{"formula": "FeNiTe2", "sg": "P-3m1", "case": "(11-20) surface, 5.8 Å film", "xc": "DFT-PBEsol", "remark": "doubtful", "γ_surf [J/m^2]": 0.84}
{"formula": "NiSi2", "case": "(111) slab, approximately 12 Å thick, with Ti on the outermost Si sites", "xc": "revPBE", "largest on-site spin moment [Bohr magnetons]": 0.282}
{"formula": "cubic ordered Si0.875Ge0.125", "sg": "#215", "case": "P_Ge center, on 1 of 4 sublattice sites", "xc": "hybrid DFT (HSE06)", "calculated widest band gap in the vicinity of the Fermi level [eV]": 0.869, "calculated energy gap between occupied and unoccupied states [eV]": 0.000}
{"formula": "rock-salt PbSe", "sg": "Fm-3m", "case": "neutral Se vacancy, 32-atom cell, Pb-rich", "xc": "DFT-PBE", "defect formation enthalpy ΔH_f [eV]": 1.05}
{"formula": "Mg2ZnO3", "sg": "Immm", "case": "(010) surface, 8.5 Å film", "xc": "DFT (LDA)", "E_vac − E_VBM [eV]": 5.31}
{"formula": "tetragonal WB", "case": "(110) slab, film thickness 4.4 Å", "xc": "DFT-PBEsol", "γ_surf [J/m^2]": 2.78}
{"formula": "tetragonal K2MgCl4", "sg": "#139", "case": "(100) slab, film thickness 7.4 Å", "xc": "HSE06@PBE", "E_vac − E_VBM [eV]": 7.05}
{"formula": "rhombohedral Ta3W4", "sg": "#146", "xc": "WC", "electronic density of states near the Fermi level (within about 0.4 eV) [states/eV per atom]": 0.581}
{"formula": "trigonal Mg3Zn3S5Se", "sg": "#156", "case": "Au_Zn center (site 3 of 3), on 1 of 9 sublattice sites", "xc": "DFT (r2SCAN)", "ΔE_sub [eV]": 2.71}
{"formula": "monoclinic ordered Zn0.25Cd0.75S", "sg": "#8", "case": "Zn_Cd^0 center (site 1 of 3), cell size N_atoms = 32", "xc": "DFT-PBEsol", "calculated widest band gap in the vicinity of the Fermi level [eV]": 1.188, "calculated energy gap between occupied and unoccupied states [eV]": 1.188}
{"formula": "PdNiSi2", "sg": "P21/m", "case": "(001) surface, 11.7 Å film", "xc": "DFT-PBE", "remark": "doubtful: it includes the strain energy of another functional's geometry", "γ_surf [J/m^2]": 1.69}
{"formula": "GeIn2Te4", "case": "In_Ge^0 center in a sheet, cell size N_atoms = 28", "xc": "DFT (r2SCAN)", "electronic density of states near the Fermi level (within about 0.4 eV) [states/eV per atom]": 0.206}
{"formula": "GeSiO4", "sg": "C2", "case": "(001) surface, 19.0 Å film", "xc": "HSE06@PBE", "E_vac − E_VBM [eV]": 9.70}
{"formula": "rhombohedral ordered CdSe0.5Te0.5", "sg": "#160", "case": "Cd_Te^0 center (site 2 of 2), cell size N_atoms = 32", "xc": "DFT-PBE", "mean outward displacement of first-shell atoms from the defect site [Å]": 0.040, "largest displacement magnitude among host-lattice atoms [Å]": 0.182}
{"formula": "tetragonal Ni4CuAl5", "sg": "#83", "xc": "DFT (r2SCAN)", "electronic density of states near the Fermi level (within about 0.4 eV) [states/eV per atom]": 0.353}
{"formula": "orthorhombic ordered TaAs0.5P0.5", "sg": "#44", "xc": "DFT (r2SCAN)", "electronic density of states near the Fermi level (within about 0.2 eV) [states/eV per atom]": 0.127}
{"formula": "cadmoselite (CdSe)", "case": "(10-10) slab, film thickness 11.2 Å", "xc": "DFT-PBEsol", "calculated electronic band gap [eV]": 1.14, "expt.": "bulk CdSe (hexagonal, P63mc): band gap 1.7 eV"}
{"formula": "β-HgS", "case": "(110) slab, film thickness 12.5 Å", "xc": "HSE03", "calculated electronic band gap [eV]": 1.05, "expt.": "HgS (F-43m): optical gap 0.54 eV (film, absorption edge from transmission and reflection)"}
{"formula": "hexagonal ordered W0.4Mo0.6C", "sg": "#187", "case": "V_C^0 center (site 1 of 3), cell size N_atoms = 40", "xc": "DFT-PBE", "electronic density of states near the Fermi level (within about 0.4 eV) [states/eV per atom]": 0.261}
{"formula": "Y2PCl3", "sg": "P4/mmm", "case": "Te substituting for P, 1 in 4", "xc": "DFT-PBEsol", "ΔE_sub [eV]": -0.88}
{"formula": "orthorhombic ZrNbP", "sg": "#62", "xc": "DFT-PBEsol", "electronic density of states near the Fermi level (within about 0.4 eV) [states/eV per atom]": 0.431}
{"formula": "orthorhombic PtSn4", "sg": "#68", "case": "(001) slab, film thickness 6.4 Å", "xc": "DFT-PBEsol", "remark": "doubtful", "electronic density of states near the Fermi level (within about 0.2 eV) [states/eV per atom]": 0.493}
{"formula": "orthorhombic ordered Ga0.75Al0.25As", "sg": "#38", "case": "As_Ga^0 center (site 1 of 2), 32-atom supercell, referenced to the pure elements", "xc": "PET-OMat-S (machine-learned potential)", "defect formation enthalpy ΔH_f [eV]": 1.84}
{"formula": "Ru2Rh", "sg": "C2/c", "case": "(001) surface, 6.4 Å film", "xc": "DFT-PBEsol", "electronic density of states near the Fermi level (within about 0.2 eV) [states/eV per atom]": 1.436}
{"formula": "ordered Sc0.6In0.4N", "case": "(100) slab, slab thickness ca. 9 Å, Miller indices {211} in the underlying cubic lattice, Al substitution at the outermost Sc positions", "xc": "DFT-PBEsol", "E_vac − E_VBM [eV]": 4.64}
{"formula": "cubic ordered Si0.125Ge0.875", "sg": "#215", "xc": "DFT (r2SCAN)", "transverse wave speed c_T in a polycrystalline solid [km/s]": 3.386, "Debye characteristic temperature from elastic data [K]": 394.0}
{"formula": "Si5C4Ge", "sg": "Cm", "xc": "DFT (r2SCAN)", "electronic density of states near the Fermi level (within about 0.4 eV) [states/eV per atom]": 0.076}
{"formula": "orthorhombic CdZn2S2Se", "sg": "#44", "case": "Zn_Cd^0 center, cell size N_atoms = 30", "xc": "DFT-PBEsol", "mean outward displacement of first-shell atoms from the defect site [Å]": -0.153, "largest displacement magnitude among host-lattice atoms [Å]": 0.156}
{"formula": "trigonal ScVS2Se2", "sg": "#156", "xc": "vdW-DF-C09", "electronic density of states near the Fermi level (within about 0.4 eV) [states/eV per atom]": 0.516, "spin polarisation in the vicinity of the Fermi level [%]": -7.26, "largest on-site spin moment [Bohr magnetons]": 0.748}
{"formula": "rock-salt ScS", "case": "(110) slab, film thickness 7.3 Å", "xc": "DFT (LDA)", "remark": "doubtful: it includes the strain energy of another functional's geometry", "γ_surf [J/m^2]": 1.29}
{"formula": "fcc Ti", "case": "(110) slab, film thickness 14.3 Å", "xc": "DFT (r2SCAN)", "electronic density of states near the Fermi level (within about 0.2 eV) [states/eV per atom]": 1.329}
{"formula": "tetragonal Zr2CN", "sg": "#123", "xc": "r2SCAN+SOC", "electronic density of states near the Fermi level (within about 0.4 eV) [states/eV per atom]": 0.222}